KAgV3O7 in Fmmm, no. 69
functional: PBE+U
highest spin moment of any atom: 1.100 Bohr magnetons

ordered W0.5Mo0.5O3 in P4/mmm, no. 123
functional: DFT-PBEsol
length of lattice vector a: 3.793 Å
unit-cell parameter c: 7.586 Å
density: 5.716 g/cm^3
mean NN distance: 1.895 Å
shortest Mo–X distance (X in the first shell): 1.893 Å
first-shell Mo bond distance (max.): 1.897 Å

Hg2AsI in R-3m, no. 166
functional: PET-MAD-S 1.6 (machine-learned potential)
atomic volume: 28 Å³ per atom

Hf2ZrV2Se10 in R3m
functional: DFT-PBE
remark: doubtful: it includes the strain energy of another functional's geometry
ΔH_f: -0.7 eV atom⁻¹

RuIrCo in P3m1, no. 156
functional: DFT-PBEsol
length of lattice vector a: 2.642 Å
unit-cell parameter c: 6.331 Å
density: 15.28 g/cm^3
mean NN distance: 2.558 Å

InAgSi2O6 in I-42m, at 4 GPa
functional: DFT-PBE
computed direct gap E_g,dir: 1.220 eV

GeScInSe4 in I-4m2, no. 119
functional: DFT (LDA)
remark: doubtful
D(E) averaged from about 0.2 eV below to about 0.2 eV above E_F: 0.226 states/eV per atom

NbTiSi4 in F222
functional: PET-OMat-S (machine-learned potential)
compression modulus: 157 GPa

zinc silicon diarsenide (ZnSiAs2) in P4/mmm, no. 123
functional: MACE-MPA-0 (machine-learned potential)
remark: doubtful: it relaxed to a cell whose proportions differ from the given one's by over 8%
atomic volume: 18 Å³ per atom

ScLaBiRuO6 in R3, no. 146
functional: DFT-PBEsol
atomic volume: 13 Å³ per atom

In3AuSn in Cm, no. 8, +2.4% isotropic strain within the (001) plane
functional: PET-MAD-S 1.6 (machine-learned potential)
strain energy per atom: 4.749 meV per atom
average in-plane stress (σ_xx + σ_yy)/2 (tensile > 0): 1.272 GPa

AsTaTe4 in Cmmm, no. 65
functional: DFT-PBE
first-shell As bond distance (max.): 2.953 Å

rock-salt lead(II) telluride
functional: GW (G₀W₀@PBE)
computed direct gap E_g,dir: 0.949 eV
experiment: smallest direct gap = 0.32 eV (rocksalt, 300 K, direct)

ordered In0.5Ga0.5Te, 2D form
functional: PBE+D3(BJ)
computed direct gap E_g,dir: 1.385 eV

Fe4RhCo3 in P4/mmm, no. 123, at p = 3 GPa
functional: DFT-PBEsol
computed bandgap energy: 0.0 eV

ordered AlSe0.5S0.5 in R3m, no. 160
functional: PBE+D3(BJ)
remark: without LO-TO splitting
maximum zone-center phonon frequency (no LO-TO splitting): 477 cm^-1

Cu2Ag5In3 in Pm, no. 6, -1.5% isotropic strain within the (001) plane
functional: DFT-PBE
first-shell Ag bond distance (max.): 3.424 Å
strain along the (001) plane normal: 1.768 %

hexavanadium tridecaoxide (V6O13) in C2/m, no. 12
functional: DFT-PBE
atomic volume: 12 Å³ per atom
experiment: volume = 11.49 Å³/atom (diffraction)

ZrZn3 in Pm-3m, no. 221
functional: AM05
compression modulus: 123 GPa

GaAlO3 in Cm, no. 8
functional: DFT-PBEsol
atomic volume: 10 Å³ per atom

Sb2STe2 in R3m, no. 160, +0.5% isotropic strain within the (0001) plane
functional: PBE+D3(BJ)
length of lattice vector a: 4.165 Å
unit-cell parameter c: 28.52 Å
density: 6.171 g/cm^3
mean NN distance: 2.904 Å
shortest Sb–X distance (X in the first shell): 2.737 Å
first-shell Sb bond distance (max.): 3.190 Å

ordered InP0.6As0.4 in R3m, no. 160, +1.5% [0001] uniaxial strain
functional: DFT-PBEsol
atomic volume: 27 Å³ per atom

FeCo2MnNi4 in P-4m2, no. 115
functional: DFT-PBEsol
ΔH_f: 0.0 eV atom⁻¹

SnPbS2 in R-3m, no. 166
functional: DFT-PBE
remark: doubtful: it includes the strain energy of another functional's geometry
energy difference ΔE with respect to the P4/mmm ordered configuration: -1.310 meV per atom

Mg4ZrSnO8 in P2/m, +1.5% biaxial strain in the (001) plane
functional: LAK
remark: doubtful
harmonic mean of the directional hole effective masses: 1.586 m₀

nickel monosilicide (NiSi) in Pmmn, no. 59
functional: DFT (r2SCAN)
first-shell Si bond distance (max.): 2.646 Å

GeSi6 in R3m, no. 160, +2% isotropic strain within the (0001) plane
functional: hybrid DFT (HSE06)
computed direct gap E_g,dir: 1.494 eV

ordered Hf0.75Zr0.25Se2 in P-1, no. 2
functional: DFT (LDA)
remark: doubtful: it includes the strain energy of another functional's geometry
ΔH_f: -1.4 eV atom⁻¹

CuSnO2 in I4mm, no. 107
functional: LDA (VWN)
D(E) averaged from about 0.2 eV below to about 0.2 eV above E_F: 0.572 states/eV per atom
mean Fermi velocity ⟨v_F⟩: 3.021 10⁵ m/s

ordered In0.5Ga0.5Sb in P3m1, no. 156
functional: DFT-PBE
compression modulus: 39 GPa

ordered Si0.5Ge0.5 in P63/mmc, no. 194
functional: PBE+D2
remark: doubtful: it includes the strain energy of another functional's geometry
ΔH_f: 0.3 eV atom⁻¹

ordered Ta0.5Nb0.5Si in R-3m, no. 166
functional: DFT (r2SCAN)
D(E) averaged from about 0.2 eV below to about 0.2 eV above E_F: 0.578 states/eV per atom
mean Fermi velocity ⟨v_F⟩: 5.234 10⁵ m/s